Simulation summary

* K$_4$AuI$_2$Cl (P2/m): DFT-PBEsol volume 38.1 Å3/atom
* Hg2Ge2PAs3 (Pc): DFT-PBEsol energy per atom referenced to the C2-ordered phase with 50% unlike pairs 1.490 meV per atom
* tetragonal Al4Pt2CoTa (P4/mmm): PBEsol+DMFT maximum PM-phase persistent d-shell moment 0.420 μB, largest instantaneous d-shell moment m$_{inst}$ 1.478 μB, quasiparticle mass renormalisation 1.396
* BaPdZn3 (Pm-3m): DFT-PBEsol (remark: without LO-TO splitting) ω$_{max}$(Γ) 272 cm-1
* Rb2MnCl6 (Fm-3m), spins parallel: HSE06+SOC net magnetic moment μ 0.33 Bohr magnetons per atom
* Sc$_5$GaN$_6$ (C2/m), +3% biaxial strain in the (001) plane: DFT-HSE06 calculated band gap 1.36 eV
* C12H14Ru (P212121): rVV10 softest optical mode frequency at q = 0 (negative if unstable) 29.63 cm-1
* CrAs2 (Pnnm), spins up-up-down-down: DFT-PBEsol avg. NN distance r$_{NN}$ 2.444 angstrom
* In$_3$Al$_2$AsSb$_4$ (C2): DFT-PBEsol (remark: doubtful: the gap is so narrow that the bands may be inverted) harmonic mean of the directional hole effective masses 0.056 m_e
* AgAl (Pm$\bar{3}$m): DFT-PBEsol formation enthalpy 0.00 eV per atom
* Ca$_3$In$_2$Ge$_4$ (C2/m): DFT-r2SCAN calculated band gap 0.00 eV
* Sn5Te7 (P-3m1): r2SCAN+rVV10 formation enthalpy -0.24 eV per atom
* ThTlAuSe3 (Cmcm): BEEF-vdW calculated smallest direct gap 1.769 eV
* In$_3$Al$_2$BP$_6$ (P3m1), at 4.5 GPa: OFR2 calculated band gap 0.00 eV
* Y$_2$Ni$_3$AlGe$_4$ (P$\bar{4}$m2): DFT-PBEsol K$_0$ 124 GPa
* CaInZnSi$_2$ (I$\bar{4}$m2): DFT-r2SCAN formation enthalpy -0.12 eV per atom
* C$_5$H$_6$N$_2$O$_4$ (P$\bar{1}$): r2SCAN+D3(BJ) volume 9.2 Å3/atom; vs experiment: volume = 9.88 Å³/atom (293 K, diffraction)
* RaCd$_2$P$_2$ (P$\bar{3}$m1): PET-MAD-S 1.6 (machine-learned potential) volume 27.2 Å3/atom
* Co$_3$Ru$_4$Cu$_5$ (P3m1): DFT-PBEsol K$_0$ 223 GPa
* BaBi$_2$HfO$_6$ (R3), +2.25% shear strain between [0001] and [1-100]: DFT (LDA) (remark: doubtful) harmonic mean of the directional hole effective masses 2.042 m_e
* Ba2RhPdSn4 (Amm2): DFT-r2SCAN unit-cell edge length a 7.758 angstrom, lattice parameter b 4.409 angstrom, lattice constant c 12.77 angstrom, calculated density 7.287 g/cm^3, avg. NN distance r$_{NN}$ 2.929 angstrom, min. Sn–1NN distance 2.744 angstrom
* Co$_7$Cu (Fm$\bar{3}$m): DFT-r2SCAN volume 10.9 Å3/atom
* Cs$_2$CrBr$_6$ (Fm$\bar{3}$m), +1% uniaxial strain along [110]: optB88-vdW density of states within about 0.2 eV of the Fermi energy 1.229 states/eV per atom, spin polarization near the Fermi level 60.74 %, largest on-site spin moment 2.506 μB, energy difference ΔE with respect to the unstrained lattice 0.236 meV per atom, uniaxial stress σ (positive in tension) 0.228 GPa
* Ti$_4$V$_5$ (I4/mmm): r2SCAN+D3(BJ) calculated band gap 0.00 eV